Compound & Symmetry & Case & Functional & Remark & Result & experiment \\
\hline
Pt2S3Te & P-1 & - & DFT (LDA) & doubtful: it includes the strain energy of another functional's geometry & energy per atom referenced to the Pm atomic arrangement 8.705 meV/atom & - \\
PtTiSnSe6 & P-31m & - & PET-OMat-S (machine-learned potential) & doubtful: it includes the strain energy of another functional's geometry & energy per atom referenced to the P312 atomic arrangement -27.98 meV/atom & - \\
C4H7BrINTe2 & Cc & - & DFT-PBEsol & - & electron effective mass 1.91 m0 & - \\
UCo2Ni2In & Imm2 & - & DFT-PBEsol & - & electronic density of states near the Fermi level (within about 0.4 eV) 1.180 states/eV per atom & - \\
WNbGe2Si2 & C2/m & under biaxial strain of +0.8% in the (001) plane & revTPSS & - & computed bandgap energy 0.00 eV & - \\
L12 AgCu3 & Pm-3m & - & DFT-HSE06 & - & volume 13.5 A^3/atom & - \\
Rb3SbSeTe3 & R3m & - & DFT-r2SCAN & - & density ρ 4.140 g/cm3; mean nearest-neighbor separation 2.921 angstrom; a-axis length 12.51 angstrom; length of lattice vector c 7.457 angstrom; average distance from the Sb site to its 4 nearest neighbors 2.687 angstrom & - \\
Ag15P4S16Cl3 & I-43d & under biaxial strain of -1.5% in the (110) plane & DFT-HSE06 & - & density ρ 4.686 g/cm3; mean nearest-neighbor separation 2.290 angstrom; shortest Cl–X distance (X in the first shell) 2.628 angstrom; largest Cl–ligand distance in the first coordination shell 2.659 angstrom; strain component in the direction normal to (110) 1.828 % & - \\
C4H10Se & P21 & - & r²SCAN+D3(BJ) & without LO-TO splitting & highest Γ-point phonon frequency 3113 cm^-1 & - \\
Au4Mn2Li3 & C2/m & - & PET-OMat-S (machine-learned potential) & - & modulus of rigidity (Hill average) 24.80 GPa; Young's modulus (Voigt–Reuss–Hill average) 66.56 GPa; polycrystalline Poisson's ratio ν (Hill average) 0.342; longitudinal sound speed in the polycrystalline material 3.130 km/s; v_t (polycrystal) 1.535 km/s; Debye temperature from elastic constants 203.3 K & - \\
CdSr2SeO6 & Fm-3m & - & SCAN & - & enthalpy of formation -1.97 eV per atom & - \\
C18H14O2Te2 & P-1 & - & HSE06+D3(BJ) & doubtful: it includes the strain energy of another functional's geometry & enthalpy of formation 0.05 eV per atom & - \\
AlGaMn4N2 & P-6m2 & - & optPBE-vdW & - & volume 10.9 A^3/atom & - \\
Cu3AsTe4 & Pmn21 & under biaxial strain of -0.75% in the (001) plane & PBEsol+D3 & - & computed bandgap energy 0.00 eV & - \\
Ca2Cs4Cl4IBr3 & Amm2 & - & DFT-HSE06 & - & computed bandgap energy 5.46 eV & - \\
LuB12 & Fm-3m & - & DFT-r2SCAN & - & volume 7.9 A^3/atom & - \\
ErKO2 & R-3m & +1.6% uniaxial strain parallel to [0001] & DFT (LDA) & - & avg. Fermi velocity v_F 0.366 10⁵ m/s; spin polarisation of the electronic states near the Fermi level -100 %; maximum atom-resolved spin moment 2.824 Bohr magnetons & - \\
PO2 & Im-3 & - & HSE06+BSE & - & binding energy E_b of the lowest-energy direct exciton 2.228 eV; lowest dipole-allowed exciton energy 2.778 eV; onset of the high-absorption region (α ≥ 10/μm) 3.875 eV; reflectivity R(λ = 589 nm) 10.51 %; RI at 589 nm 1.959 & - \\
PtLa4O8 & Cmmm & - & DFT-HSE06 & - & density ρ 7.799 g/cm3; mean nearest-neighbor separation 2.126 angstrom; a-axis length 5.508 angstrom; b 12.62 angstrom; length of lattice vector c 5.385 angstrom; average distance from the Pt site to its 6 nearest neighbors 1.990 angstrom & - \\
Sn3Pb3Cd2S8 & Pmm2 & uniaxial ε_[100] = +1.5%, ε_⊥ = 0 & r²SCAN0 & - & computed direct gap E_g,dir 0.963 eV & - \\
Ni3Pd3Co2 & Pmmm & - & vdW-DF-cx & - & magnetic moment per atom 0.85 μ_B/atom & - \\
SrMoO4 & I4/mcm & - & PET-OMat-S (machine-learned potential) & - & volume 15.2 A^3/atom & SrMoO4 (I41/a): volume 14.59 Å³/atom (diffraction) \\
IrO2 & Pa-3 & - & r²SCAN+rVV10 & - & computed bandgap energy 0.00 eV & IrO2 (rutile, P42/mnm): band gap 0 eV (metallic, no gap) \\
NiCo5NbTa & P4/mmm & - & PET-OMat-S (machine-learned potential) & - & lowest zone-centre optic mode frequency (negative when imaginary) 132.8 cm^-1 & - \\
CoMnP2 & P4/mmm & under 6 GPa & DFT-HSE06 & - & electronic density of states near the Fermi level (within about 0.4 eV) 0.407 states/eV per atom; modulus of rigidity (Hill average) 103.5 GPa; Young's modulus (Voigt–Reuss–Hill average) 276.4 GPa; polycrystalline Poisson's ratio ν (Hill average) 0.335; longitudinal sound speed in the polycrystalline material 7.575 km/s; v_t (polycrystal) 3.777 km/s & - \\
ZnNi6Sc & P-6m2 & - & rev-vdW-DF2 & - & computed bandgap energy 0.00 eV & - \\
cubic K2TeBr6 & - & -3% uniaxial strain parallel to [001] & rSCAN & - & computed bandgap energy 2.10 eV & unstrained K2TeBr6 (P21/c): optical gap 2.17 eV (optical) \\
CuNb2Ti & P4mm & - & DFT-HSE06 & doubtful: it includes the strain energy of another functional's geometry & enthalpy of formation 0.07 eV per atom & - \\
Li8Pb & I4/mmm & - & DFT-PBEsol & - & enthalpy of formation -0.15 eV per atom & - \\
YbMnIn5 & P4/mmm & - & DFT-r2SCAN & doubtful & spin polarisation of the electronic states near the Fermi level -18.23 % & - \\
Sn3La6S2 & I4/mmm & - & DFT-r2SCAN & - & volume 34.7 A^3/atom & - \\
PbLi2GeS3Se & Cc & - & PET-OMat-S (machine-learned potential) & - & v_t (polycrystal) 2.002 km/s; Debye temperature from elastic constants 233.7 K & - \\